DFT results

At the r2SCAN level, TeS [P3221] shows a calculated bandgap of 0.96 eV. Experiment gives KHgSbSe3 (orthorhombic) a band gap of 1.85 eV. At the r2SCAN level, KHgSbSe₃ [P2₁3] shows a calculated bandgap of 2.16 eV. According to r²SCAN+rVV10, ordered LaGe₂.₅Si₀.₅ [Amm2] has a calculated bandgap of 0.00 eV. According to r²SCAN+D4, Sb2PoSe2 [R-3m] has a calculated bandgap of 0.31 eV. Experiment gives BiSI (Pnma) a band gap of 1.51 eV (powder, diffuse reflectance). At the GW (G0W0 from PBE) level, demicheleite-(I) (BiSI) [Pnma] (start: PBE) shows a calculated bandgap of 2.48 eV. At the HSE06 level, NaNbSeS [P3m1] shows a calculated bandgap of 0.92 eV. In the lab, CuI (zincblende, F-43m) shows a band gap of 3.1 eV. According to HSE06+D3, CuI [P-3m1] has a calculated bandgap of 2.96 eV. At the r²SCAN+rVV10 level, Rb₂Tl₂TiO₄ [P2₁/c] shows a calculated bandgap of 2.90 eV. At the r2SCAN level, PdTi₃S₆ [P31m] shows a calculated bandgap of 0.00 eV. According to HSE06, ThSnI₆ [P3̄1c] has a calculated bandgap of 2.34 eV. At the HSE06 level, Ga₂SnCl₈ [C2/m] shows a calculated bandgap of 4.34 eV. At the HSE06 with spin-orbit coupling level, TlPt2S3 [P63mc] shows a calculated bandgap of 1.49 eV. At the r2SCAN level, TiCd [P4/nmm] shows a calculated bandgap of 0.00 eV. According to HSE06, PbZrF₆ [P2/c] has a calculated bandgap of 6.61 eV. At the an optimally tuned hybrid with spin-orbit coupling level, Sr₃OI₃Cl [P1̄] shows a calculated bandgap of 5.77 eV. At the r²SCAN+rVV10 level, Mg₂Pd₃CuBi₃ [P3m1] shows a calculated bandgap of 0.00 eV. According to HSE06, CaAlGeH [P3m1] has a calculated bandgap of 1.01 eV. According to HSE06, Ge₉N₈Se₂S₄ [Pma2] has a calculated bandgap of 3.12 eV. According to r²SCAN+rVV10, CaSnF₆ [Fm3̄m] has a calculated bandgap of 6.65 eV. According to HSE06, scheelite-type SrWO₄ has a calculated bandgap of 6.07 eV. According to an optimally tuned hybrid with spin-orbit coupling, Ba₃TeO₄Br₂ [Amm2] has a calculated bandgap of 5.23 eV. According to HSE06, Ba₂B₆O₉(OH)₄ [P2₁] has a calculated bandgap of 7.23 eV. At the HSE06 level, Hg₂MoTe₂O₈ [C2/c] shows a calculated bandgap of 4.41 eV. According to r2SCAN, RbNbO₂Cl₂ [Amm2] has a calculated bandgap of 2.50 eV. At the r2SCAN level, Cs₂W₂O₇ [P3̄m1] shows a calculated bandgap of 5.08 eV. At the HSE06 level, Sn(NH3)Br2 [Cm] shows a calculated bandgap of 3.35 eV. According to HSE06, LiSrBiSe₃ [Imm2] has a calculated bandgap of 1.31 eV. At the GW (G0W0 from r²SCAN) level, ordered K₀.₂₅Li₀.₇₅Br [I4̄2m] shows a calculated bandgap of 7.38 eV. According to HSE06, La₄Ge₃ [I4̄3d] has a calculated bandgap of 0.00 eV. According to r2SCAN, YbNiSiF [P4/nmm] has a calculated bandgap of 0.00 eV. According to HSE06, KLiSiF6 [P-31c] has a calculated bandgap of 9.87 eV. At the HSE06 level, PbNb₂O₆ [C2/c] shows a calculated bandgap of 3.97 eV.